Computed values

Compound & Space group & Case & Method & Remark & Calculated minimum direct band gap [eV] & experimental value \\
\hline
monoclinic Hf$_{2}$TiSnS$_{8}$ & Cm & 2D slab, number of layers: 2 & r2SCAN & - & 1.038 & - \\
GaAsP2 & Cm & - & PBEsol+D3(BJ)+SOC & - & 0.584 & - \\
1T-hafnium diselenide & P-3m1 & 2D slab, number of layers: 2 & PBE & - & 1.414 & bulk HfSe2 (1T, P-3m1): smallest direct gap = 2.02 eV (reflectivity) \\
beta-Ge3N4 & P63/m & - & SCAN & - & 2.594 & - \\
monoclinic hafnium titanate (HfTiO$_{4}$) & Pc & - & HSE06 & - & 5.116 & - \\
wurtzite silicon carbide & - & (10-10)-oriented surface, hydrogen-terminated film, 10.7 Å thick & PBE & - & 3.010 & bulk SiC (cubic, F-43m): smallest direct gap = 6.0 eV (300 K) \\
monoclinic AgSbBr$_{4}$ & P2/m & 2D slab, 1-layer & PBE0@PBE & - & 3.450 & - \\
cubic aluminum nitride (AlN) & F-43m & (110)-oriented surface, 9.2 Å thick & HSE06@PBE & - & 4.285 & AlN (F-43m): smallest direct gap = 5.93 eV (film, spectroscopic ellipsometry) \\
2H-lead iodide & - & 2D slab, 1-layer & HSE06@PBE & - & 3.589 & bulk PbI2 (P-3m1): band gap = 2.3 eV \\
trigonal HgZnSeTe & P3m1 & (11-20)-oriented surface, 8.5 Å thick & HSE06 & - & 1.917 & - \\
rock-salt lead selenide & Fm-3m & - & r2SCAN & - & 0.538 & smallest direct gap = 0.29 eV (rocksalt, 300 K) \\
CdI2-type magnesium chloride & - & 2D slab, 1-layer & PBE+D3 & - & 6.278 & bulk MgCl2 (R-3m): band gap = 7.5 eV (estimated from Cl K X-ray emission and absorption spectra) \\
monoclinic AlGa$_{5}$As$_{6}$ & Cm & (010)-oriented surface, 6.1 Å thick & HSE06@PBE & - & 1.186 & - \\
hexagonal In$_{2}$SeS & P6$_{3}$mc & - & LAK & - & 1.334 & - \\
monoclinic HfSnS$_{4}$ & C2/m & 2D slab, number of layers: 2 & PBEsol & - & 0.823 & - \\
orthorhombic WMoSe$_{4}$ & Pmma & 2D slab, number of layers: 2 & HSEsol & - & 1.877 & bulk WMoSe4 (alloy, P63/mmc): smallest direct gap = 1.6 eV (80 K, reflectance) \\
Ag4TiS4 & I-42m & - & PBEsol & - & 1.665 & - \\
GaAlAs$_{2}$ & - & film with its surfaces parallel to the (11-20) planes, film thickness ~10 Å, {110}-oriented with respect to the parent cubic axes & r2SCAN+D3(BJ) & - & 1.400 & - \\
tetragonal PbSnTe$_{2}$ & P4/mmm & (110)-oriented surface, 9.7 Å thick & HSE06@PBE & - & 0.696 & - \\
trigonal CdZnO$_{2}$ & P3m1 & (11-20)-oriented surface, 8.4 Å thick & HSE03 & - & 1.927 & - \\
monoclinic Ge$_{2}$STe & Cm & (010)-oriented surface, 8.1 Å thick & revPBE & - & 1.236 & - \\
orthorhombic GeTiO$_{4}$ & Cmmm & - & LDA & - & 0.999 & - \\
wurtzite cadmium sulfide & P6$_{3}$mc & (10-10)-oriented surface, 10.7 Å thick & HSE06 & - & 2.456 & bulk CdS (P63mc): band gap = 2.41 eV \\
scheelite-type lead tungstate & - & (001)-oriented surface, 5.8 Å thick & HSE06@PBE & doubtful: the step to a band edge, which was taken from another method's bands, may not hold here & 4.094 & bulk PbWO4 (scheelite, I41/a): band gap = 3.9 eV \\
ZnSiN2 & R3m & (11-20) surface, 9.2 Å film & LDA & - & 1.319 & - \\
orthorhombic MgCdF$_{4}$ & Cmmm & (100)-oriented surface, 13.9 Å thick & HSE06@PBE & - & 5.189 & - \\
cubic rubidium fluoride (RbF) & Fm-3m & (001)-oriented surface, 13.7 Å thick & HSE06@PBE & - & 6.947 & bulk RbF (Fm-3m): band gap = 10.3 eV \\
Y2OTe2 & P-6m2 & (11-20) surface, 8.0 Å film & HSE06@PBE & - & 1.926 & - \\
antiferrodistortive strontium titanate & - & (100)-oriented surface, 11.0 Å thick & rev-vdW-DF2 & - & 2.515 & bulk SrTiO3 (perovskite, I4/mcm): band gap = 3.26 eV (single crystal, 3 K, optical absorption) \\
Sb2Se2Te & R3m & sheet, 3 layers & PBE+D3(BJ) & doubtful: the gap is so narrow that the bands may be crossed or inverted & 0.129 & - \\
alpha-As2Te3 & C2/m & - & PBEsol & - & 0.530 & band gap = 1.0 eV (monoclinic, 0 K) \\
cubic lithium zinc nitride (LiZnN) & F-43m & (110)-oriented surface, 10.4 Å thick & HSE06@PBE & - & 1.502 & bulk LiZnN (F-43m): band gap = 1.91 eV (at an unstated temperature) \\